## GaAlCdS4 [#82]
mBJ results
remark: doubtful
direction-averaged hole mass mh (harmonic mean): 0.765 m_e

## ordered Sn0.75Ge0.25 [#156]
PBE results
calculated band gap: 0.00 eV

## rock-salt PbTe [Fm-3m], +2% biaxial strain in the (001) plane
PBEsol results
remark: without LO-TO splitting
top zone-centre optical mode: 46 cm^-1
experiment: unstrained PbTe (Fm-3m): highest zone-centre phonon = 31.7 cm⁻¹ (a transverse optical mode, at 300 K)

## VAgK2Se4 [#70]
PBE results
volume: 30.5 Å3/atom
experiment: volume = 28.67 Å³/atom (diffraction)

## CaTaCo5Ni5 [Cmm2]
SCAN results
calculated band gap: 0.00 eV

## CuGaSeTe, sheet
revPBE results
electronic DOS in a window of about ±0.2 eV centered on the Fermi energy: 0.587 states/eV per atom

## Co2MoVSi2 [#31], biaxially strained by +0.75% in the (001) plane
PBEsol results
electronic DOS in a window of about ±0.4 eV centered on the Fermi energy: 0.748 states/eV per atom
E_strain: 1.826 meV atom⁻¹
average in-plane stress (σxx + σyy)/2 (tensile > 0): 3.166 GPa

## Ni3Co2Si10 [#12]
PBE results
a: 12.64 angstrom
unit-cell edge length b: 3.808 angstrom
c: 9.344 angstrom
theoretical density: 4.881 g cm⁻³
average nearest-neighbour interatomic distance: 2.316 angstrom
cell angle beta (conventional cell): 119.6 deg